1. brookite (TiO2), +1.6% biaxial strain in the (010) plane, other dimensions held: GFN1-xTB (tight binding) computed band gap 2.1 eV [lab value: unstrained TiO2 (brookite, Pbca): band gap = 3.14 eV]
2. TiSiC2 (P3m1): HSEsol computed band gap 1.7 eV
3. rock-salt TaN: PBE elastic constant C44 47.36 GPa, Poisson's ratio (Hill average) 0.356, longitudinal speed of sound in a polycrystal 5.616 km/s, transverse speed of sound in a polycrystal 2.652 km/s, elastic Debye temperature 402.1 K
4. tetragonal CoAgAl2 (P4/mmm, No. 123), -1% biaxial strain in the (001) plane: PBE magnetic moment 0.1 μB/atom
5. trigonal CoCu (P-3m1, No. 164): LDA (remark: doubtful: it includes the strain energy of another functional's geometry) energy relative to the P63/mmc order -92.44 meV/atom
6. defect chalcopyrite ZnAl2Se4, -3% uniaxial strain along [001], other dimensions held: PET-OMat-S (machine-learned potential) (remark: without LO-TO splitting) highest zone-center phonon 365 cm-1
7. orthorhombic MoAg (Cmmm, No. 65), -0.8% biaxial strain in the (001) plane: PET-OMat-S (machine-learned potential) energy relative to the unstrained cell 2.019 meV/atom, mean in-plane stress, positive in tension -2.530 GPa
8. cubic LaFeO3 (Pm-3m, No. 221): PBEsol magnetic moment 0.7 μB/atom [lab value: LaFeO3 (orthorhombic perovskite, Pnma): saturation moment per atom = 0.0088 μB (single crystal, in a saturating field, weak ferromagnetic moment of canted antiferromagnet, bulk)]
9. trigonal TiS2 (P-3m1, No. 164): PBEsol density of states within about 0.2 eV of the Fermi level 0.192 states/eV per atom, mean Fermi velocity 3.486 10⁵ m/s
10. rhombohedral AgInSe2 (R-3m, No. 166), +0.8% uniaxial strain along [1-100]: optB88-vdW volume 23 Å³/atom [lab value: unstrained AgInSe2 (I-42d): volume = 27.00 Å³/atom (diffraction)]
11. 2H-CuInO2 (P6_3/mmc, No. 194): SevenNet-0 (machine-learned potential) energy relative to the P4mm structure -389.6 meV/atom
12. omega-phase Ti, +1% uniaxial strain along [11-20]: PBE lowest optical phonon at the zone centre (negative if imaginary) 136.5 cm⁻¹